DFT results

Compound, Space group, Method, Remark, Result, experiment
UNiSn2, P4/nmm, PET-OMat-S (machine-learned potential), not the ground state, lowest zone-centre optic mode frequency (negative when imaginary) 44.48 cm-1, -
UIr2Si2, P4/nmm, DFT (PBEsol), not the ground state, mass density 13.96 g/cm3; average nearest-neighbor distance 2.512 Å; a-axis length 4.059 Å; cell length c 9.803 Å; average distance from the Ir site to its first coordination shell 2.394 Å, "a = 4.083, c = 9.825 Å (single crystal, 295 K, single-crystal XRD)"